First-principles data

Calculations on BeHgZn2S4 (R3m) (+0.75% uniaxial strain along [1-100]) with DFT (r2SCAN) yield a computed band gap Eg of 1.4 eV.

Calculations on TaNb2HfN4 (Pmm2) with DFT (r2SCAN) yield a ΔEf of -1.4 eV/atom.

Calculations on Al2B2AsBi3 (C2) (on the lattice of Ga2B2AsBi3) with DFT (r2SCAN) yield a lowest optical-branch frequency at the BZ center (negative for an imaginary mode) of 63.17 cm^-1.

Calculations on ordered Al₀.₅Ga₀.₅O (#44) with r²SCANh (remark: doubtful: it includes the strain energy of another functional's geometry) yield an excess enthalpy over a mechanical mixture of Immm GaO and Immm AlO of -56.02 meV per atom.

With DFT (r2SCAN), we obtain for Ba4SnGeSeS7 (P1) a crystal density of 4.188 g/cm³, an average nearest-neighbor distance of 2.554 Å, a unit-cell parameter a of 7.003 Å, a b-axis lattice constant of 7.009 Å, a lattice parameter c of 8.911 Å and a mean Sn–neighbor distance (4 nearest neighbors) of 2.380 Å.

Calculations on HgNa₂Te₂ (#139) with r²SCAN+D3(BJ) (remark: doubtful) yield a directionally averaged hole effective mass (harmonic mean) of 0.732 m_0.

With BEEF-vdW, we obtain for HfV2C3 (P-3m1) a DOS within ~0.2 eV of EF of 0.401 states/eV per atom.

Calculations on cubic double perovskite NbAlSr₂O₆ ((110) plane strained biaxially by +1%) with MACE-MPA-0 (machine-learned potential) yield a mean atomic volume of 12 Å3/atom.

With DFT (r2SCAN), we obtain for InNi₂PdSb (#156) (at 7.5 GPa) a mean atomic volume of 16 Å3/atom.

With PET-MAD-S 1.6 (machine-learned potential), we obtain for In4B2As3Sb3 (P3m1) a ΔEf of 0.2 eV/atom.

With rSCAN, we obtain for WC-type TaC (under +3.38% shear between [112̄0] and [11̄00]) a DOS within ~0.2 eV of EF of 0.797 states/eV per atom and a Fermi-surface average of vF of 3.765 10⁵ m/s.

Calculations on TiHf₂SiC₄ (#156) with DFT (PBEsol) (remark: doubtful) yield a mean electronic dielectric constant ε∞ of 14.62, a directionally averaged lattice thermal conductivity κL at 300 K of 26.20 W m-1 K-1, a phonon thermal conductivity perpendicular to the c-axis at 300 K of 36.05 W m-1 K-1, a κL,c(300 K) of 6.488 W m-1 K-1, a directionally averaged lattice thermal conductivity at 300 K without isotope scattering of 26.95 W m-1 K-1 and an isotropically averaged refractive index n(λ → ∞) of 3.824.

With DFT (r2SCAN), we obtain for WHf₂N (#71) a ΔEf of -0.6 eV/atom.

With DFT (LDA), we obtain for 10H-SiC (#156) (uniaxial strain ∥ [0001]: -0.5%) a mean atomic volume of 10 Å3/atom. Experiment gives unstrained SiC (P3m1) a volume of 10.34 Å³/atom (diffraction).

With r²SCAN+D3(BJ), we obtain for SO₃ (#14) a unit-cell parameter a of 6.092 Å, a b-axis lattice constant of 4.046 Å, a lattice parameter c of 8.956 Å, a crystal density of 2.563 g/cm³, an average nearest-neighbor distance of 1.463 Å and a conventional unit cell angle β of 110.0 °. As measured, it has a = 6.2, b = 4.06, c = 9.31 Å (X-ray diffraction, on the paper's own axes) and a density of 2.42 g/cm³ (asbestos-like form).

Calculations on Ga₂In₃P₂Sb₃ (#160) (at the lattice parameters of In₃Al₂P₂Sb₃) with MACE-MPA-0+D3(BJ) (machine-learned potential) yield a lowest optical-branch frequency at the BZ center (negative for an imaginary mode) of 19.73 cm^-1.

Calculations on InTl₃Fr₂Cl₆ (#38) with DFT (PBEsol) (remark: without LO-TO splitting) yield a top zone-centre optical mode of 157 cm^-1.

Calculations on GaTa₄Si (#97) with DFT (r2SCAN) yield a crystal density of 13.88 g/cm³, an average nearest-neighbor distance of 2.621 Å, a unit-cell parameter a of 6.217 Å, a lattice parameter c of 5.087 Å and a mean distance d_avg of the 15 nearest atoms from the Ta site of 3.038 Å.

Calculations on Ag₄RuTi₃ (#123) with MACE-MPA-0 (machine-learned potential) yield a mean atomic volume of 17 Å3/atom.

Calculations on AlCaF₆ (#225) with vdW-DF3-opt1 yield a DOS within ~0.2 eV of EF of 1.359 states/eV per atom.

With DFT (PBEsol), we obtain for OsThH₆ (#166) a ΔEf of -0.5 eV/atom.

With MACE-MPA-0 (machine-learned potential), we obtain for Pd10ZnIn (C2/m) a lowest optical-branch frequency at the BZ center (negative for an imaginary mode) of 81.71 cm^-1.

Calculations on Ga2InN2As (P3m1) with PET-MAD-S 1.6 (machine-learned potential) yield a Voigt–Reuss–Hill shear modulus of 49.19 GPa, a Hill Young's modulus EH of 128.7 GPa, a single-crystal elastic constant C11 of 175.8 GPa, a single-crystal elastic constant C12 of 75.07 GPa, a single-crystal elastic constant C13 of 71.22 GPa and a single-crystal elastic constant C33 of 223.6 GPa.

Calculations on CuIrAg (#129) with hybrid DFT (HSE06) yield a computed band gap Eg of 0.0 eV.

Calculations on MoHfTa₂P₄ (#156) with hybrid DFT (HSE06) yield a ΔEf of -1.0 eV/atom.

With PET-MAD-S 1.6 (machine-learned potential), we obtain for Bi₃Sb₂Te (#164) a ΔEf of 0.0 eV/atom.

Calculations on TaSn3S5Se3 (Pm) with BEEF-vdW (remark: doubtful: it relaxed to a cell whose proportions differ from the given one's by over 8%) yield a mean atomic volume of 27 Å3/atom.

Calculations on ScRbK₂I₆ (#146) (at the lattice parameters of K₂RbYI₆) with hybrid DFT (HSE06) yield a computed minimum vertical band gap of 3.927 eV.

With DFT (PBEsol), we obtain for Ga₂In₂As₃Sb (#156) a single-crystal elastic constant C44 of 22.03 GPa, a Hill-averaged Poisson ratio of 0.293, a theoretical Vickers hardness (Hv, empirical model) of 3.978 GPa, a longitudinal wave speed cL in a polycrystal of 4.035 km/s, a transverse sound velocity vt of the polycrystalline aggregate of 2.184 km/s and a Debye temperature from elastic constants of 242.2 K.

Calculations on ZrSrO₂S (#99) with DFT (r2SCAN) yield a computed minimum vertical band gap of 3.865 eV.

Calculations on LaPd2Au2Ag (Imm2) with PET-MAD-S 1.6 (machine-learned potential) yield a mean atomic volume of 20 Å3/atom.

Calculations on HgCd₄SeTe₄ (#82) (uniaxial strain ∥ [110]: +2.4%) with Stillinger-Weber (force field) yield a mean atomic volume of 33 Å3/atom.